Comparing methods with experiment: volume

Y10RuAl3 (P63/mmc). Calculations give 27.48 Å³/atom with r²SCAN. In the lab it is 27.28 Å³/atom (293 K, diffraction).

ThCr2B6 (Immm). Calculations give 9.277 Å³/atom with GGA-PBEsol, 9.43 Å³/atom with r²SCAN and 9.489 Å³/atom with SevenNet-l3i5 (machine-learned potential). Measurements give 9.67 Å³/atom (diffraction).

Cs2PbNb6Cl18 (R-3). Calculations give 24.99 Å³/atom with r²SCAN+rVV10. Measurements give 25.16 Å³/atom (293 K, diffraction).

Pu2C3 (I-43d). Calculations give 14.24 Å³/atom with r²SCAN. Experiment gives 13.43 Å³/atom (diffraction) and 13.46 Å³/atom (diffraction).

WSb2O6 (P-1). Calculations give 14.26 Å³/atom with r²SCAN and 14.19 Å³/atom with r²SCANh. Experiment gives 14.04 Å³/atom (295 K, diffraction).

PuC10O2N2H10Cl4 (P-1). Calculations give 12.46 Å³/atom with r²SCAN+rVV10. Measurements give 12.79 Å³/atom (100 K, diffraction).

C4H18B2P2 (P21/c). Calculations give 9.13 Å³/atom with r²SCAN+rVV10. In the lab it is 9.72 Å³/atom (diffraction).

CaCO3 (P-1). Calculations give 11.99 Å³/atom with r²SCAN, 11.93 Å³/atom with GGA-PBEsol and 12.28 Å³/atom with HSE. Experiment gives 12.03 Å³/atom (295 K, diffraction) and 11.35 Å³/atom (293 K, diffraction).

MoSCl3 (C2/c). Calculations give 24.02 Å³/atom with r²SCAN+D4 and 23.97 Å³/atom with r²SCAN+U+rVV10. In the lab it is 23.46 Å³/atom (293 K, diffraction).

C2H5AgN2O5 (P21). Calculations give 9.06 Å³/atom with r²SCAN+rVV10. In the lab it is 9.49 Å³/atom (150 K, diffraction).

cubic perovskite CaSnO3. Calculations give 12.92 Å³/atom with HSE, 13.45 Å³/atom with GGA-PBE and 13.02 Å³/atom with GGA-PBEsol. Measurements give 10.97 Å³/atom (diffraction).

Th(C2O4)2·2H2O (C2/c). Calculations give 10.87 Å³/atom with r²SCAN+rVV10. Experiment gives 11.32 Å³/atom (296 K, diffraction).